Calculated properties

When GaMn3Li2O8 in R-3m, No. 166 (sheared by +1.5% between the [11-20] and [0001] axes) is calculated with r²SCAN, the net moment is 0.57 μB/atom.
When Fe3Y in R-3m, No. 166 is calculated with r²SCAN+rVV10, the net moment is 1.60 μB/atom. Experimentally, Fe3Y (R-3m) has a saturation moment per atom of 1.33 μB (2 K, SQUID magnetometry).
When CoMn in P4/mmm, No. 123 (-3% biaxial strain parallel to (110)) is calculated with WC, the net moment is 0.39 μB/atom.
We ran r²SCAN+rVV10 on MnFeTe2 in P-3m1 (+1% biaxial strain in the (0001) plane, other dimensions held) and found that its net moment is 1.26 μB/atom.
When AlVBa3O6 in C2/c, No. 15 is calculated with PBE+U, the net moment is 0.18 μB/atom.
We ran revPBE on rutile VO2 in P42/mnm and found that its net moment is 0.33 μB/atom.
We ran PBEsol on Co3Ir in Cmmm, No. 65 and found that its net moment is 1.19 μB/atom.
We ran PW91 on Co3Rh in Cmc2_1, No. 36 and found that its net moment is 1.44 μB/atom.
We ran PBEsol on CrN in I4/mmm (+2.4% biaxial strain in the (001) plane, other dimensions held) and found that its net moment is 0.00 μB/atom.
We ran LDA on NiPt2Co2Fe5 in P4/mmm, No. 123 and found that its net moment is 1.81 μB/atom.
When FeMn in P4/nmm, No. 129 is calculated with LDA, the net moment is 1.43 μB/atom.
When BaFe2P2O8 in P-1 (+2.4% uniaxial strain along [010]) is calculated with LDA+U, the net moment is 0.62 μB/atom.
When Co3Pd in R-3m, No. 166 (-0.75% biaxial strain parallel to (0001)) is calculated with PBEsol, the net moment is 1.35 μB/atom.
When spinel Cr2MgO4 (-2.4% uniaxial deformation along [111]) is calculated with BLYP (remark: not the ground state), the net moment is 0.86 μB/atom.
We ran LDA on PdCo2Fe2 in I4mm, No. 107 and found that its net moment is 1.73 μB/atom.
When SrCr4O7 in C2/c is calculated with r²SCAN, the net moment is 1.00 μB/atom.
We ran PBE on Fe2LaPbO6 in R32, No. 155 and found that its net moment is 0.67 μB/atom.
We ran LDA on NiPd in Fd-3m, No. 227 and found that its net moment is 0.52 μB/atom.
We ran PBE+D2 on V3S4Se2 in P-3m1, No. 164 (+1% uniaxial deformation along [11-20]) (remark: doubtful) and found that its net moment is 0.03 μB/atom.
When elpasolite VKRb2F6 (-1.2% uniaxial deformation along [111]) is calculated with PBE, the net moment is 0.20 μB/atom.
When Ba2CaOsO6 in Fm-3m is calculated with PBE, the net moment is 0.20 μB/atom.
When VFe2Cu3O6 in P-3m1, No. 164 is calculated with PBE+U, the net moment is 0.00 μB/atom.
We ran PBE+D3(BJ) on Hf2VS3Se3 in P3m1, No. 156 (remark: doubtful) and found that its net moment is 0.11 μB/atom.
We ran PBEsol on Cr3WO8 in Cmmm, No. 65 (+1.6% biaxial strain parallel to (001)) and found that its net moment is 0.66 μB/atom.